According to DFT (LDA), TiS3 (space group Cmcm) has an atomic volume of 17 Å^3/atom. In experiments on TiS3 (P21/m), the volume is 18.12 Å³/atom (293 K, diffraction).
According to DFT (r2SCAN), Cu$_6$Se$_3$S (space group R3, #146) has an atomic volume of 16 Å^3/atom.
According to DFT (PBEsol), Mo$_6$Ge$_2$P (space group P$\bar{6}$2m, #189) has an atomic volume of 15 Å^3/atom.
According to DFT (r2SCAN), Mg$_2$Cd$_3$SSe$_4$ (space group R3m, #160) has an atomic volume of 27 Å^3/atom.
According to DFT (PBEsol), Nb$_4$RuAlC$_2$ (space group P$\bar{6}$m2, #187) has an atomic volume of 14 Å^3/atom.
At the PET-MAD-S 1.6 (machine-learned potential) level, Ga$_4$Se$_5$S (space group Cm, #8) shows an atomic volume of 27 Å^3/atom.
According to PET-OMat-S (machine-learned potential), LaNi2B2C (space group I4/mmm) has an atomic volume of 12 Å^3/atom.
At the EAM (force field) level, Au (space group Fm-3m) shows an atomic volume of 17 Å^3/atom. When it is measured, the volume is 16.96 Å³/atom (diffraction).
According to PET-MAD-S 1.6 (machine-learned potential), Zn$_4$S$_3$Se (space group I4/mmm, #139) has an atomic volume of 17 Å^3/atom.
At the PET-OMat-S (machine-learned potential) level, ScGaAlN$_3$ (space group I4mm, #107) (uniaxial strain ε = +1.6% along [001]) shows an atomic volume of 10 Å^3/atom.
At the MACE-MPA-0 (machine-learned potential) level, InAl$_3$P$_3$As (space group Pm, #6) shows an atomic volume of 23 Å^3/atom.
According to SevenNet-0 (machine-learned potential), Sc$_2$RuNi (space group P4/mmm, #123) has an atomic volume of 16 Å^3/atom.